Calculations on tetragonal Cs3Sr2Cl7 [I4/mmm] with an estimate of Ce³⁺'s light (r2SCAN+U ΔSCF and a learned potential's force constants) (remark: in a strongly distorted host) yield a Ce(III) luminescence Stokes shift (est.) of 0.22 eV and an estimated FWHM of each of the two Ce³⁺ emission bands at 300 K of 184 meV.

Calculations on cubic Sr4Al6O12Te [I-43m] with an estimate of Ce³⁺'s light (PBEsol ΔSCF and a learned potential's force constants) yield a Ce(III) luminescence Stokes shift (est.) of 0.08 eV and an estimated FWHM of each of the two Ce³⁺ emission bands at 300 K of 116 meV.

With an estimate of Ce³⁺'s light (PBEsol ΔSCF and a learned potential's force constants), we obtain for BaY2Si2O7F2 [P-1] a Ce(III) luminescence Stokes shift (est.) of 0.25 eV and an estimated FWHM of each of the two Ce³⁺ emission bands at 300 K of 204 meV.

With an estimate of Ce³⁺'s light (r2SCAN+U ΔSCF and a learned potential's force constants), we obtain for orthorhombic BaZnGeS4 [I222] a Ce(III) luminescence Stokes shift (est.) of 0.14 eV and an estimated FWHM of each of the two Ce³⁺ emission bands at 300 K of 147 meV.

Calculations on monoclinic Ba2Cd2(PO4)2(SeO3) [P2_1/c] with an estimate of Ce³⁺'s light (r2SCAN+U ΔSCF and a learned potential's force constants) yield a Ce(III) luminescence Stokes shift (est.) of 0.49 eV and an estimated FWHM of each of the two Ce³⁺ emission bands at 300 K of 276 meV.

Calculations on tetragonal BaLa2ZnO5 [I4/mcm] with an estimate of Ce³⁺'s light (PBEsol ΔSCF and a learned potential's force constants) yield a Ce(III) luminescence Stokes shift (est.) of 0.32 eV and an estimated FWHM of each of the two Ce³⁺ emission bands at 300 K of 234 meV.

Calculations on Ca3Al2Si3O12 [Ia-3d] with an estimate of Ce³⁺'s light (PBEsol ΔSCF and a learned potential's force constants) yield a Ce(III) luminescence Stokes shift (est.) of 0.20 eV and an estimated FWHM of each of the two Ce³⁺ emission bands at 300 K of 191 meV.

Calculations on melilite-type La2Be2GeO7 with an estimate of Ce³⁺'s light (r2SCAN+U ΔSCF and a learned potential's force constants) yield a Ce(III) luminescence Stokes shift (est.) of 0.14 eV and an estimated FWHM of each of the two Ce³⁺ emission bands at 300 K of 159 meV.